Bi2Sr3O8 in R-3m, no. 166 | MS-B86bl | enthalpy of formation: -1.63 eV per atom
Ti3S4Te2 in P3m1 | r2SCAN meta-GGA (remark: doubtful: it includes the strain energy of another functional's geometry) | enthalpy of formation: -1.29 eV per atom
Ti2GeSi2 in Immm, no. 71, keeping the Ti2PtSi2 lattice | DFT-LDA | N(E) within ~0.2 eV of E_F: 0.683 states/eV per atom
Ba3Lu4O9 in R32 | MACE-MPA-0+D3(BJ) (machine-learned potential) | K_0: 114 GPa
Zn3SeTeS in Cc, no. 9 | DFT (PBEsol) (remark: doubtful) | hole effective mass (harmonic mean over directions): 0.241 mₑ
MgCdSi2P4 in I-4 | PET-OMat-S+D3(BJ) (machine-learned potential) | enthalpy of formation: -0.31 eV per atom
MgGeN2 in P3m1, no. 156, uniaxial ε_[0001] = -3%, ε_⊥ = 0 | AM05 | calculated band gap: 0.35 eV [experiment: MgGeN2 (Pna21): band gap = 4.28 eV (film, optical transmittance)]
Cs2LiSbBr6 in Fm-3m | DFT (PBEsol) (remark: without LO-TO splitting) | ω_max(Γ): 221 cm-1
Hf4CN3 in P-3m1 | DFT (PBEsol) | cell volume per atom: 11.6 Å3/atom
rhombohedral graphite (C) in R-3m, -0.8% biaxial strain in the (0001) plane | r2SCAN+rVV10 | lowest ω_opt(Γ) (< 0 if imaginary): 876.4 cm-1
AlInMgSeS3 in P1, no. 1 | r2SCAN meta-GGA (remark: doubtful) | hole effective mass (harmonic mean over directions): 1.305 mₑ
ordered ZrSe1.75S0.25 in Cm, no. 8 | r2SCAN+D3(BJ) | density: 5.138 g/cm^3 | average nearest-neighbour interatomic distance: 2.656 Å | unit cell dimension a: 25.72 Å | b lattice parameter: 3.778 Å | unit-cell edge length c: 6.530 Å | ∠(a, c) of the conventional cell: 104.7 deg